We ran DFT (PBEsol) on MnAlSi (001) in P4/nmm, tetragonal (11.4-Å-thick slab) and found that its N(E) within ~0.2 eV of E_F is 0.637 states/eV per atom, its spin polarization near the Fermi level is -28.03 % and its largest on-site spin moment is 1.703 μB. In the lab, TaPd2 (Immm) shows a = 2.896, b = 3.79, c = 8.397 Å (diffraction, on the paper's own axes). When TaPd₂ in Immm, orthorhombic is calculated with r2SCAN meta-GGA (remark: doubtful: the k-mesh, or the interpolation on it, may be too coarse), the lattice parameter along the a axis is 2.874 Å and the lattice parameter b is 3.843 Å.